Formula  Space group  Case  Functional  Remark  Result  experiment
GeTaCSn  R3m  -  r2SCAN  doubtful: it includes the strain energy of another functional's geometry  formation energy 0.41 eV per atom  -
Ge5SnN8  I-4, tetragonal  -  SevenNet-l3i5+D3(BJ) (machine-learned potential)  -  formation energy -0.08 eV per atom  -
rutile palladium dioxide  -  at a pressure of 2 GPa  PBE  -  density of states within about 0.2 eV of the Fermi level 0.827 states/eV per atom  -
NiCrBi2O6  C2/c, monoclinic  -  PBE+U  -  largest spin moment on one atom 2.280 μB  -
Al2AsSb  Pmn21  -  LDA  -  formation energy -0.33 eV per atom  -
hexagonal Sb2Te  P-3m1, trigonal  -1% biaxial strain parallel to (0001)  PBE+D3(BJ)  -  strain normal to the (0001) plane 1.132 %  -
MoZrLi2O6  R3, rhombohedral  -  PBE  doubtful  hole mass (harmonic mean over directions) 2.887 m_e  -
Ta2SrBa3O9  P-3m1, trigonal  -  AM05  -  volume 15.5 Å³ per atom  Ta2SrBa3O9 (P63/mmc): volume = 16.34 Å³/atom (diffraction)